r2SCAN run on Sc5AlN6 (space group Cmmm) finished: cell volume per atom = 11 Å^3/atom
LAK run on orthorhombic YAlO3, (001)-plane biaxial strain: -2.4% finished: theoretical band gap = 6.1 eV
LDA run on SrCaBi2B2S8 (space group Cm) (remark: doubtful: it includes the strain energy of another functional's geometry) finished: ΔE_mix vs. C2/m SrBiBS4 and C2/m CaBiBS4 = 9.943 meV per atom
LDA run on FeAu3 (space group I4/mmm) finished: average DOS within approximately ±0.2 eV of the Fermi level = 1.162 states/eV per atom, avg. Fermi velocity vF = 2.513 10⁵ m/s, spin polarization P close to the Fermi level = -75.42 %, maximum spin magnetic moment on a single atom = 2.982 μ_B; vs experiment: FeAu3 (alloy, Fm-3m): ordered moment = 3 μB (for Fe, SQUID magnetometry)
PBEsol run on InAlO3 (space group Pmn2_1) finished: cell volume per atom = 17 Å^3/atom
r2SCAN run on AcSBr (space group P4/nmm) finished: average high-frequency dielectric constant = 4.418, zero-frequency electronic refractive index (directional average) = 2.102, birefringence Δn (ne − no) = -0.087
r2SCAN run on MgCdSeTe (space group R3m), pressurized to 4 GPa finished: unit-cell parameter a = 4.316 angstrom, c = 21.15 angstrom, calculated density = 5.012 g/cm^3, mean NN distance = 2.615 angstrom, minimum first-shell coordination distance d_min of Mg = 2.564 angstrom, distance from Mg to its farthest first-shell neighbor = 2.726 angstrom
PBEsol run on BaNi2P2 (space group I4/mmm), pressurized to 4.5 GPa finished: lowest optical phonon frequency at Γ (imaginary shown as negative) = 114.9 1/cm
rSCAN run on half-Heusler LiZnSb (remark: without LO-TO splitting) finished: highest-frequency Γ mode without LO–TO splitting = 290 1/cm
r2SCAN run on ScInN2 (space group I4_1/amd), (001)-plane biaxial strain: +0.75% finished: unit-cell parameter a = 4.639 angstrom, c = 9.079 angstrom, calculated density = 6.385 g/cm^3, mean NN distance = 2.245 angstrom, minimum first-shell coordination distance d_min of Sc = 2.221 angstrom, distance from Sc to its farthest first-shell neighbor = 2.320 angstrom
PET-MAD-S 1.6 (machine-learned potential) run on InGa3As2Sb2 (space group Amm2) finished: bulk modulus = 53 GPa
EAM (force field) run on Pt2Cu5Ni (space group I4/mmm), (100)-plane biaxial strain: +1% (remark: without LO-TO splitting) finished: highest-frequency Γ mode without LO–TO splitting = 281 1/cm
SCAN+rVV10 run on RuPt3 (space group P4/mmm) finished: cell volume per atom = 14 Å^3/atom
PBEsol run on YSc2InN4 (space group P4/mmm) finished: bulk modulus = 189 GPa
TASK run on chalcopyrite ZnSiP2 (space group I-42d) finished: theoretical minimum vertical band gap = 2.006 eV; vs experiment: smallest direct gap = 2.96 eV (300 K, electroreflectance)
BEEF-vdW run on α′-Ag3In (space group Pm-3m), +1% uniaxial strain along [111] finished: theoretical band gap = 0.0 eV